Calculated properties

When ordered AlP0.5Sb0.5 (P3m1, #156) is calculated with PBEsol, the calculated lowest direct band-gap energy E_dir is 0.229 eV. When InGaN2 (P-4m2) (+2% biaxial strain in the (110) plane, other dimensions held) is calculated with PBEsol (remark: doubtful: the gap is so narrow that the bands may be crossed or inverted), the calculated lowest direct band-gap energy E_dir is 0.098 eV. When In0.5Ga0.5N (alloy, wurtzite, P63mc) is measured, the band gap is 1.75 eV (film, 295 K, optical absorption). When Bi2O2Se (I4/mmm) is calculated with HSE06@PBE, the calculated lowest direct band-gap energy E_dir is 2.235 eV. When zincblende BP (under biaxial strain of +1.5% in the (001) plane) is calculated with GW (G0W0 from PBE), the calculated lowest direct band-gap energy E_dir is 4.080 eV. In the lab, BP (F-43m) shows a smallest direct gap of 4.25 eV (film, photo- and electroreflectance).